Experiment gives MnTe (F-43m) a highest zone-centre phonon of 190 cm⁻¹ (film, 17 K, Raman scattering). According to r2SCAN meta-GGA, alpha-MnTe has a maximum zone-center phonon frequency without the nonanalytic correction of 182 1/cm, a ratio of strongest-line to total infrared intensity (I_max/I_tot) of 71 %, a maximum IR mode intensity of 434 km/mol per formula unit, a total integrated infrared absorption intensity per unit volume of 12.51 km/mol per Å³ and a wavenumber of the most intense infrared absorption band of 129 1/cm.

According to r2SCAN meta-GGA, tetragonal Zn2YPr2Ca in P4/mmm has a maximum zone-center phonon frequency without the nonanalytic correction of 142 1/cm, a minimum optical vibrational frequency of 51 1/cm and a vibrational frequency of calcium moving in phase with its own copies of 95 1/cm.

At the r2SCAN meta-GGA level, SrRhAl4Si2 in P4/mmm shows a maximum zone-center phonon frequency without the nonanalytic correction of 423 1/cm.

At the r2SCAN meta-GGA level, rhombohedral Ga2Zn15Y2 in R-3m shows a maximum zone-center phonon frequency without the nonanalytic correction of 253 1/cm, a minimum optical vibrational frequency of 69 1/cm and a vibrational frequency of yttrium moving in phase with its own copies of 138 1/cm.

At the r²SCAN+rVV10 level, hexagonal ScTlS2 in P63/mmc shows a maximum zone-center phonon frequency without the nonanalytic correction of 373 1/cm, a wavenumber of the most intense infrared absorption band of 225 1/cm, a ratio of strongest-line to total infrared intensity (I_max/I_tot) of 69 %, a maximum IR mode intensity of 1903 km/mol per formula unit and a total integrated infrared absorption intensity per unit volume of 30.22 km/mol per Å³.

Experimentally, HfO2 (P21/c) has a highest zone-centre phonon of 773 cm⁻¹ (Raman scattering). At the r2SCAN meta-GGA level, HfO2 in P42/nmc shows a maximum zone-center phonon frequency without the nonanalytic correction of 676 1/cm, a position of the strongest Raman peak between 120 and 400 cm⁻¹ of 313 1/cm, a differential Raman cross-section per unit volume of the most intense peak between 120 and 400 cm⁻¹ of 222.1 10⁻⁹ per cm and steradian, an area of the dominant Raman band in the 120–400 cm⁻¹ window normalised to the whole-spectrum area of 55 % and a total Raman scattering efficiency in the 120–400 cm⁻¹ range (excluding LO modes) of 259.6 10⁻⁹ per cm and steradian.